Computed values

DFT-PBE run on orthorhombic NbVO₄ (Pmma), +1.5% uniaxial deformation along [010] finished: calculated bandgap energy = 0.00 eV
GW (G0W0 from PBE) run on wurtzite aluminum arsenide (P6₃mc), under biaxial strain of +3% in the (0001) plane, other dimensions fixed finished: calculated bandgap energy = 1.99 eV [lab value: unstrained AlAs (zinc blende, F-43m): band gap 2.1 eV (photoresponse of surface barrier contact)]
DFT (LDA) run on trigonal Ge₂SbAlTe₅ (P3m1), ε_biax = -1% in the (0001) plane finished: calculated bandgap energy = 0.00 eV
DFT-PBEsol run on Sn2Si3Ge5 (Imm2) finished: calculated bandgap energy = 0.19 eV
DFT-HSE06 run on GeSe2, sheet, +0.8% biaxial strain in its plane finished: calculated bandgap energy = 0.64 eV
rev-vdW-DF2 run on rhombohedral Pb₂Si₃C₄Ge (R3m), in the Sn₂Si₃C₄Ge lattice finished: calculated bandgap energy = 0.00 eV
HSE06@PBE run on orthorhombic Al₂GaInN₄ (Pmm2) finished: calculated bandgap energy = 2.24 eV
DFT-HSE06 run on Pd₅CoI₂, 2D form finished: calculated bandgap energy = 0.00 eV
DFT-r2SCAN run on rhombohedral SnGeSi₆ (R3m) finished: calculated bandgap energy = 0.44 eV
DFT-PBE run on rhombohedral Zn₅S₂Se₂Te (R3m), ε_biax = +0.8% in the (10-10) plane (remark: doubtful: the gap is so narrow that the bands may be crossed or inverted) finished: calculated bandgap energy = 0.14 eV
PW91 run on orthorhombic Co₂TaZr₂Si₃ (Cmc2₁), ε_biax = +0.8% in the (001) plane finished: calculated bandgap energy = 0.00 eV
DFT-r2SCAN run on rhombohedral Hf₂Si₃C₅ (R3m) finished: calculated bandgap energy = 1.03 eV